face-centered cubic Co by DFT (PBE) -> electronic density of states near the Fermi level (within about 0.2 eV) 1.192 states/eV per atom, Fermi velocity averaged over the Fermi surface 3.679 10⁵ m/s, degree of spin polarisation around EF -74.50 %, G_VRH 100.0 GPa, Hill Young's modulus EH 258.9 GPa, elastic stiffness c11 287.7 GPa [observed: Young's modulus 199.7 GPa (β (fcc), 298 K), C11 225 GPa (298 K); Co (P63/mmc): shear modulus 76.5 GPa]
Ni8CAs (P4/mmm, no. 123) by DFT (r2SCAN) -> electronic density of states near the Fermi level (within about 0.2 eV) 1.085 states/eV per atom, degree of spin polarisation around EF -36.88 %, largest atomic spin magnetic moment 0.957 Bohr magnetons
AgGeF6 (P-1, no. 2) by DFT (PBEsol) -> electronic density of states near the Fermi level (within about 0.2 eV) 0.627 states/eV per atom
NbSnS3Se (P3m1, no. 156) by PW91 -> electronic density of states near the Fermi level (within about 0.2 eV) 0.540 states/eV per atom
FePtSb (P-62m, no. 189) by DFT-LDA -> electronic density of states near the Fermi level (within about 0.2 eV) 1.419 states/eV per atom, degree of spin polarisation around EF -58.51 %, largest atomic spin magnetic moment 2.430 Bohr magnetons
Pd2AuIn (Fm-3m, no. 225) by DFT (PBEsol) -> electronic density of states near the Fermi level (within about 0.2 eV) 0.396 states/eV per atom, Fermi velocity averaged over the Fermi surface 8.739 10⁵ m/s
delta-WN (P-6m2, no. 187) by DFT-LDA -> electronic density of states near the Fermi level (within about 0.2 eV) 0.483 states/eV per atom
ZrNb2CN2 (Immm, no. 71) by DFT (PBE) -> electronic density of states near the Fermi level (within about 0.2 eV) 0.389 states/eV per atom
BaAl2SnO6 (P4/mmm, no. 123) by DFT (r2SCAN) (remark: doubtful) -> electronic density of states near the Fermi level (within about 0.2 eV) 0.073 states/eV per atom
HfTaSe2Te2, free-standing 2D crystal, on the lattice of HfVSe2Te2 by DFT (PBE) -> electronic density of states near the Fermi level (within about 0.2 eV) 0.458 states/eV per atom
Sc2PCl (Fmmm), at 3 GPa by LDA (VWN) -> electronic density of states near the Fermi level (within about 0.2 eV) 0.690 states/eV per atom
orthorhombic NiGe (Pnma) by DFT (PBEsol) -> electronic density of states near the Fermi level (within about 0.2 eV) 0.298 states/eV per atom